According to r²SCAN+rVV10, TlUS3 (thallium uranium sulfide) (space group R-3) has a net moment of 0.00 μB per atom.

According to r²SCAN+rVV10, Rb2NaAsBr6 (space group Fm-3m) has a density of 3.85 g/cm³, an energy above competing phases of 42 meV/atom and a cohesive energy of 2.82 eV/atom.

According to DFT (PBE), LaAuGe (lanthanum gold germanide) (space group P63mc) has a net moment of 0.00 μB per atom.

At the r²SCAN+rVV10 level, KCu2(SO4)2(OH)·H2O (space group Cm) shows a volume of 10.3 Å³ per atom.

According to DFT (r2SCAN), LiOsWO6 (lithium osmium tungsten oxide) (space group R3) has a largest atomic moment of 1.07 μB, a magnetisation of 0.00 T, a size of the spin polarisation at Fermi level of 0.0 % and a lead of parallel spins over the best other order of -157 meV per magnetic atom.

At the DFT (r2SCAN) level, ThNi5H6 (thorium nickel hydride) (space group P3m1) shows a net moment of 0.00 μB per atom.

At the DFT (r2SCAN) level, Sc2TiO2S2 (space group P63/mmc) shows a net moment of 0.00 μB per atom.

At the r²SCAN linear response level, NaNiH3 (sodium nickel hydride) (space group Pm-3m) shows a magnon bandwidth by linear response of 630 meV, a Curie-Weiss temperature by linear response of -1084 K and a magnon speed by linear response of 205.6 km/s.

According to DFT (r2SCAN), intermetallic NiPd3Zn (space group P4/nmm) has an energy of formation of -0.27 eV per atom.

At the DFT (r2SCAN) level, CrVMoO7 (chromium vanadium molybdenum oxide) (space group P-1) shows a density of 3.72 g/cm³ and a cohesive energy of 5.70 eV/atom.

At the DFT (r2SCAN) level, LiYBe2F8 (lithium yttrium beryllium fluoride) (space group I-4m2) shows an electronic permittivity by r2SCAN of 2.05.

At the DFT (r2SCAN) level, NaSi (sodium silicide) (space group C2/c) (spin polarisation off) shows a density of 1.79 g/cm³ and a cohesive energy of 2.94 eV/atom.

According to DD-r²SCANH, alpha-Na3PS4 has a computed band gap of 4.32 eV. In the lab, it shows a band gap of 4.05 eV (powder, UV-vis diffuse reflectance).

According to DFT (r2SCAN), Gd3ScO6 (gadolinium scandium oxide) (space group R-3) has an energy of formation of -3.76 eV per atom.

According to DFT (r2SCAN), LuCuGaO4 (space group R3m) has a computed band gap of 0.00 eV.

According to DFT (r2SCAN), Sc2Ni2GeTe (space group P-4m2) has a density of 6.40 g/cm³, an energy above competing phases of 44 meV/atom and a cohesive energy of 4.79 eV/atom.